How well do first-principles methods describe C13H6S12 (P-1)?

Volume. Measurements give 15.35 Å³/atom (150 K, diffraction). Calculations give 15.92 Å³/atom with HSE06+D3, 15.18 Å³/atom with r2SCAN+D4, 14.95 Å³/atom with rVV10, 14.86 Å³/atom with r2SCAN+D3(BJ) and 14.95 Å³/atom with r2SCAN+rVV10.